Within N12, monoclinic CuCd2InS4 (space group Cm) is found to have a calculated band gap of 0.28 eV. trigonal SiSb4Te7 (space group P-3m1) (+2.4% biaxial strain in (0001), no Poisson relaxation) was studied in HSE12s, where its calculated band gap equals 0.54 eV. monoclinic Sc2GeTe4 (space group C2/m) was studied in GLLB-SC, where its calculated band gap equals 0.82 eV. cubic GaSnBi2 (space group Fm-3m) was studied in LAK, where its calculated band gap equals 0.00 eV. Within HSE06, orthorhombic Pd3CoPtNi7 (space group Pmm2) is found to have a calculated band gap of 0.00 eV. Within PBEsol+DMFT, rhombohedral MnTe2 (space group R-3m) (-2.4% biaxial strain in (0001), no Poisson relaxation) is found to have a calculated band gap of 0.00 eV. CaSeO3 (space group P21/c) was studied in HSE06, where its calculated band gap equals 5.74 eV. Within PBEsol, HfSiO4 (space group I41/amd) (+0.75% uniaxial strain along [110]) is found to have a calculated band gap of 5.36 eV. Experimentally, unstrained HfSiO4 (amorphous) has a band gap of 6.0 eV. triclinic C18H18Cl2N2O2 (space group P-1) was studied in B3PW91, where its calculated band gap equals 4.33 eV. Within PBEsol+DMFT, tetragonal Fe5B2Si (space group I4/mcm) (+0.8% [100] uniaxial strain) is found to have a calculated band gap of 0.00 eV. Experiment gives unstrained Fe5B2Si (I4/mcm) a band gap of 0 eV (metallic, no gap). Ag2MoO4 (space group Fd-3m) was studied in AM05, where its calculated band gap equals 1.98 eV. Experimentally, it has an optical gap of 3.38 eV (the highest of five samples, the lowest being 3.30 eV, at an unstated temperature, by diffuse reflectance, on a powder). monoclinic CoFe8Ni3 (space group P2/m) (keeping the CoFe8Pt3 lattice) was studied in HSEsol, where its calculated band gap equals 0.00 eV. Within LDA, monoclinic PS3F (space group Pc) (ε_biax = +3.6% in the (100) plane) is found to have a calculated band gap of 2.14 eV. Within HSE12, α-N (space group Pa-3) (remark: doubtful: the result may owe much to the strain of another method's geometry) is found to have a calculated band gap of 10.22 eV. In the lab, N2 (Pa-3) shows an optical gap of 8.5 eV (film, 6 K, VUV absorption). Within LDA, WCu5 (space group P-62m) (on the lattice of WNi5) is found to have a calculated band gap of 0.00 eV. tetragonal RuCu3Al5 (space group I-4m2) (uniaxial [100] strain of +2.4%, laterally clamped) was studied in LDA, where its calculated band gap equals 0.00 eV. C4O6 (space group P21/c) was studied in HSE06+D3(BJ), where its calculated band gap equals 4.94 eV. monoclinic LiAs3O8 (space group C2/m) (ε_biax = +1.5% in the (001) plane) was studied in GW (G₀W₀@HSE06), where its calculated band gap equals 4.37 eV. Within WC, monoclinic Hf2S3 (space group C2/m) is found to have a calculated band gap of 0.00 eV. orthorhombic CuAlTe2 (space group Pmn21) was studied in PBE0, where its calculated band gap equals 1.63 eV. In the lab, CuAlTe2 (chalcopyrite, I-42d) shows a band gap of 2.06 eV (300 K). 3R-AgGaO2 (ε_biax = +1.5% in the (0001) plane) was studied in TPSSh, where its calculated band gap equals 1.45 eV. Experimentally, unstrained AgGaO2 (R-3m) has an optical gap of 2.4 eV (powder, optical onset). La2S2HF (space group P-6m2) was studied in HSE06, where its calculated band gap equals 2.88 eV. Within LDA (VWN), trigonal HfPdNiAl (space group P-3m1) is found to have a calculated band gap of 0.00 eV. hexagonal TiS (space group P-6m2) (16 GPa) was studied in GW (G₀W₀@PBE), where its calculated band gap equals 0.00 eV. Within PBEsol+DMFT, tetragonal MoMn2Al5 (space group I4/mmm) (uniaxial [100] strain of -4.5%, laterally clamped) is found to have a calculated band gap of 0.00 eV. Within HSE06, trigonal BaHfPd2Sb2 (space group P-3m1) is found to have a calculated band gap of 0.00 eV. Within PBEsol, tetragonal In2GaSbAs4 (space group I-42m) is found to have a calculated band gap of 0.00 eV. Within DD-RSH-CAM, tetragonal Cu2CdHfSe4 (space group I-42m) (-0.5% [001] uniaxial strain) is found to have a calculated band gap of 2.34 eV. cubic MgScCuZn (space group P-43m) was studied in SCAN+rVV10, where its calculated band gap equals 0.00 eV. MnOs6Ga (space group P-6m2) (on the lattice of MnNi6Ga) was studied in r²SCAN, where its calculated band gap equals 0.00 eV. Within sX-LDA, rhombohedral ordered GaTe0.5S0.5 (space group R3m) (uniaxial [1-100] strain of -3%, laterally clamped) is found to have a calculated band gap of 0.89 eV. cubic Ni7Si (space group Fm-3m) was studied in PBEsol, where its calculated band gap equals 0.00 eV.